Calculated properties

K$_2$NiVBr$_6$ (space group P2$_1$/c, No. 14) / r²SCAN+U / calculated min. direct gap 2.39 eV
HfGe$_2$O$_6$ (space group P4$_2$/mnm, No. 136) / PBE / calculated min. direct gap 2.15 eV
AgI (space group P6$_3$/mmc, No. 194) / HSE06 / calculated min. direct gap 1.98 eV [experiment: AgI (P63mc): band gap = 2.8 eV]
BaSrCaWO$_6$ (space group F$\bar{4}$3m, No. 216) / HSE06 / calculated min. direct gap 4.33 eV
ZnAl$_2$SiP$_4$ (space group I$\bar{4}$, No. 82) / HSE06 / calculated min. direct gap 2.02 eV
Rb$_2$MnF$_5$ (space group P4/mmm, No. 123) / PBE / calculated min. direct gap 1.12 eV
Cs$_2$NiPdF$_6$ (space group R$\bar{3}$m, No. 166) / r²SCAN+U / calculated min. direct gap 2.39 eV
Li4Ni5O10 (space group C2/m) / r²SCAN+U / calculated min. direct gap 1.02 eV
Ag$_3$AsS$_3$ (space group R3c, No. 161) / HSE06 / calculated min. direct gap 2.47 eV [experiment: smallest direct gap = 2.17 eV (optical absorption)]
Mg3NiS4 (space group Pm-3m) / r²SCANh / calculated min. direct gap 2.69 eV / crystal density 3.22 g/cc
Tl2HfF6 (space group P-3m1) / HSE06 / calculated min. direct gap 6.31 eV / crystal density 6.99 g/cc / energy above the lowest-energy combination of other phases 10 meV atom⁻¹
CsCr$_2$Cl$_4$F$_3$ (space group I4$_1$/amd, No. 141) / r²SCAN+U+rVV10 / calculated min. direct gap 2.54 eV
K$_2$Be$_2$O$_3$ (space group P2$_1$/c, No. 14) / HSE06 / calculated min. direct gap 5.29 eV
LaYS4 (space group P21) / HSE06 / calculated min. direct gap 1.79 eV
spinel CuInSnS$_4$ (space group Imma, No. 74) / HSE06 / calculated min. direct gap 1.50 eV [experiment: CuInSnS4 (I-4): band gap = 1.4 eV (nanostructure, UV-vis absorption)]
GaOCl (space group Pnnm, No. 58) / HSE06 / calculated min. direct gap 3.35 eV
ScF3 (space group P6/mmm) / PBE0 / calculated min. direct gap 9.94 eV / crystal density 2.36 g/cc / energy above the lowest-energy combination of other phases 10 meV atom⁻¹ [experiment: ScF3 (Pm-3m): density = 2.5 g/cm³]
Cs$_2$KLuCl$_6$ (space group Fm$\bar{3}$m, No. 225) / HSE06 / calculated min. direct gap 6.67 eV
ZnTa$_2$O$_6$ (space group P2$_1$/c, No. 14) / HSE06 / calculated min. direct gap 4.65 eV [experiment: ZnTa2O6 (Pbcn): band gap = 4.36 eV]
ZnTaO3F (space group P21) / HSE06 / calculated min. direct gap 5.32 eV
Ba$_2$HgSe$_2$ (space group P4/nmm, No. 129) / HSEsol / calculated min. direct gap 1.42 eV / crystal density 6.33 g/cc / energy above the lowest-energy combination of other phases 85 meV atom⁻¹
CoAuSe$_2$Br$_4$ (space group C2/c, No. 15) / HSE06 / calculated min. direct gap 1.66 eV
CoAsO$_4$ (space group I$\bar{4}$, No. 82) / r²SCAN+U / calculated min. direct gap 1.92 eV
BaAg2SiSe4 (space group I222) / HSE06 / calculated min. direct gap 1.44 eV